cubic ZnRu₂V (space group Fm3̄m, cubic) by HSEsol => DOS near EF (about ±0.2 eV) 0.620 states/eV per atom, Fermi velocity averaged over the Fermi surface 4.422 10⁵ m/s, modulus of rigidity (Hill average) 108.5 GPa, modulus of elasticity (Hill average) 287.9 GPa, elastic stiffness c11 376.0 GPa, elastic stiffness c12 226.1 GPa
GeSe (space group P63/mmc), +1.2% biaxial strain in the (10-10) plane by OFR2 => DOS near EF (about ±0.2 eV) 0.216 states/eV per atom, Fermi velocity averaged over the Fermi surface 4.796 10⁵ m/s, strain energy Es 2.446 meV per atom, mean biaxial stress (tension positive) 1.204 GPa
tetragonal CuFe (space group P4/mmm, tetragonal) by LDA => DOS near EF (about ±0.2 eV) 0.991 states/eV per atom, Fermi velocity averaged over the Fermi surface 3.593 10⁵ m/s, electron spin polarization in an energy window around EF -52.39 %, largest atomic spin magnetic moment 2.222 Bohr magnetons, magnetocrystalline anisotropy energy (positive for an easy axis) 0.185 meV per atom, magnetocrystalline anisotropy energy density (positive for an easy axis) 2.736 MJ/m³; vs experiment: Fe0.5Cu0.5 (alloy, Fm-3m): ordered moment = 2.35 μB (for Fe, low-temperature saturation magnetization)
monoclinic PdTaTe₄ (space group Cm, monoclinic), +1% (100) biaxial strain by LDA => DOS near EF (about ±0.2 eV) 0.555 states/eV per atom
UMn2Ge2 (space group I4/mmm) by r2SCAN (remark: doubtful: the average over energy may be far from the value at the Fermi level itself, and can even change the other way) => DOS near EF (about ±0.2 eV) 1.277 states/eV per atom
Ge2BiSbSe6 (space group Cm) by rev-vdW-DF2 => DOS near EF (about ±0.2 eV) 0.323 states/eV per atom
tetragonal Sn₃Au₄Sb (space group I4/mmm, tetragonal) by SCAN => DOS near EF (about ±0.2 eV) 0.416 states/eV per atom
Zn2PbTe4 (space group I-42m) by LDA => DOS near EF (about ±0.2 eV) 0.300 states/eV per atom
tetragonal SnPbAl₂Rb₂ (space group P4mm, tetragonal) by r2SCAN (remark: doubtful) => DOS near EF (about ±0.2 eV) 0.169 states/eV per atom
tetragonal Bi₂Sc₂Tl₂S (space group I4/mmm, tetragonal) by rVV10 => DOS near EF (about ±0.2 eV) 0.238 states/eV per atom
rhombohedral Sn₆NO (space group R3̄, rhombohedral) by r2SCAN => DOS near EF (about ±0.2 eV) 0.517 states/eV per atom
tetragonal Ni₃Pt₃GeSi₂ (space group I4̄m2, tetragonal), under an applied pressure of 6 GPa by PBEsol => DOS near EF (about ±0.2 eV) 0.316 states/eV per atom
hexagonal FeGe (space group P6/mmm), +3% uniaxial strain along [0001] by LAK => DOS near EF (about ±0.2 eV) 0.456 states/eV per atom, electron spin polarization in an energy window around EF -1.75 %, largest atomic spin magnetic moment 2.605 Bohr magnetons; vs experiment: unstrained FeGe (hexagonal, P6/mmm): ordered moment = 1.67 μB (for Fe, 4.2 K)
rhombohedral HfSTe (space group R3̄m, rhombohedral) by rMS-RPBEl => DOS near EF (about ±0.2 eV) 0.186 states/eV per atom
hexagonal MnSTe (space group P6̄m2, hexagonal) by rev-vdW-DF2 (remark: not the ground state; doubtful: it relaxed to a cell whose proportions differ from the given one's by over 8%) => DOS near EF (about ±0.2 eV) 0.662 states/eV per atom, electron spin polarization in an energy window around EF 56.81 %, largest atomic spin magnetic moment 1.724 Bohr magnetons
tetragonal BiZnCaSb (space group I4/mmm, tetragonal) by HSE06 => DOS near EF (about ±0.2 eV) 0.118 states/eV per atom
orthorhombic CoIr₂Nb (space group Amm2, orthorhombic) by r2SCAN => DOS near EF (about ±0.2 eV) 0.588 states/eV per atom, relative total energy (Cmcm phase taken as zero) 19.56 meV per atom
tetragonal CuGeOS (space group P4/nmm, tetragonal) by rev-vdW-DF2 => DOS near EF (about ±0.2 eV) 0.362 states/eV per atom
orthorhombic Cd₅Ir₂Ba (space group Immm, orthorhombic), lattice fixed to that of BaIr₂In₅ by LDA => DOS near EF (about ±0.2 eV) 0.429 states/eV per atom
monoclinic PtNiNb₂ (space group P2/m, monoclinic), biaxially strained by +1.5% in the (001) plane, cell otherwise fixed by PBEsol => DOS near EF (about ±0.2 eV) 0.987 states/eV per atom, strain energy Es 9.959 meV per atom, mean biaxial stress (tension positive) 7.362 GPa
Rh2NiCu2Al5 (space group Cm) by r²SCAN+rVV10 => DOS near EF (about ±0.2 eV) 0.370 states/eV per atom
In2Se (space group P63/mmc) by r2SCAN => DOS near EF (about ±0.2 eV) 0.321 states/eV per atom
orthorhombic PtCoFe₂La₂B₄ (space group C222, orthorhombic), uniaxial strain ε = +1.5% along [001] by AM05 => DOS near EF (about ±0.2 eV) 0.488 states/eV per atom
tetragonal Cu₂VZrGe₄ (space group P4mm, tetragonal) by HSE06 => DOS near EF (about ±0.2 eV) 0.145 states/eV per atom
hexagonal AlMo₂N (space group P6₃/mmc, hexagonal) by r2SCAN => DOS near EF (about ±0.2 eV) 0.657 states/eV per atom
tetragonal ZnAu₂Sc₃ (space group P4/mmm, tetragonal) by rev-vdW-DF2 => DOS near EF (about ±0.2 eV) 0.785 states/eV per atom
SnSeTe (space group C2/m), +1% biaxial strain in the (100) plane, other dimensions held by OFR2 (remark: doubtful: the average over energy may be far from the value at the Fermi level itself, and can even change the other way) => DOS near EF (about ±0.2 eV) 0.431 states/eV per atom
L12-ordered PtFe₃, uniaxial strain ε = +4.5% along [110] by r²SCAN+rVV10 (remark: doubtful: the cells may differ in a second way, such as a distortion that only some of them made, so their differences needn't come from the stated change) => DOS near EF (about ±0.2 eV) 0.599 states/eV per atom
Yb2Co3NiSi4 (space group C222) by HSEsol => DOS near EF (about ±0.2 eV) 0.315 states/eV per atom
rhombohedral VTi₄C₂N₃ (space group R3m, rhombohedral) by PBEsol => DOS near EF (about ±0.2 eV) 0.343 states/eV per atom
orthorhombic Ir₂W₃Zr₃ (space group Pmm2, orthorhombic) by AM05 => DOS near EF (about ±0.2 eV) 0.702 states/eV per atom
tetragonal RuSr₂S₄ (space group I4/mmm, tetragonal) by revTPSS => DOS near EF (about ±0.2 eV) 0.678 states/eV per atom